First-principles data

At the DFT-PBEsol level, zincblende CdTe (F4̄3m) shows a unit-cell edge length a of 6.502 Å, a D_calc of 5.798 g/cm³, an avg. NN distance rNN of 2.816 Å and an average bond length from Cd to its 4 closest atoms of 2.816 Å. In experiments on CdTe (F-43m), a = 6.47 Å and the density is 5.87 g/cm³ (cubic, 300 K).

At the DFT-PBEsol level, a Ca_Ba center in CaC2-type BaO₂ (1 in every 8 substituted) shows a unit-cell edge length a of 3.769 Å, a lattice parameter c of 6.660 Å, an average distance from the dopant site to its 10 nearest neighbors of 2.620 Å and a volumetric strain based on volume per atom of -1.587 %.

At the DFT (LDA) level, GaBP₂ (R3m) shows a unit-cell edge length a of 3.488 Å, a lattice parameter c of 17.47 Å, a D_calc of 3.857 g/cm³, an avg. NN distance rNN of 2.057 Å and a closest atom–atom distance of 1.946 Å.

According to DFT-PBEsol, V₆CdGe (Pm3̄) has a unit-cell edge length a of 4.801 Å, a D_calc of 7.362 g/cm³, an avg. NN distance rNN of 2.384 Å and an average bond length from Cd to its 12 closest atoms of 2.710 Å.

According to DFT-PBE, SnGeSi (P3m1) has a unit-cell edge length a of 4.224 Å and a lattice parameter c of 20.64 Å.

According to PBE+D3(BJ), Bi₂As₂Se₃Te₃ (Cm) has a unit-cell edge length a of 7.088 Å, a b-axis lattice constant of 4.089 Å, a lattice parameter c of 19.12 Å, a D_calc of 7.171 g/cm³, an avg. NN distance rNN of 2.880 Å and an average bond length from As to its 6 closest atoms of 2.852 Å.

At the DFT-PBE level, BaSnF6 (R-3) shows a unit-cell edge length a of 7.616 Å, a lattice parameter c of 7.525 Å, a D_calc of 4.876 g/cm³, an avg. NN distance rNN of 2.102 Å and a closest atom–atom distance of 1.995 Å. Experimentally, BaSnF6 (R-3) has a = 7.428, c = 7.418 Å (KOsF6 type).

According to DFT-PBE, CaMg₂Bi₂ (P3̄m1) has a unit-cell edge length a of 4.790 Å, a lattice parameter c of 7.721 Å, a D_calc of 5.484 g/cm³, an avg. NN distance rNN of 3.024 Å and a closest atom–atom distance of 2.949 Å. In experiments on it, a = 4.733, c = 7.678 Å (CaAl2Si2 type, trigonal, 300 K, neutron powder diffraction) and the density is 5.8 g/cm³ (Al2CaSi2 type, direct density measurement).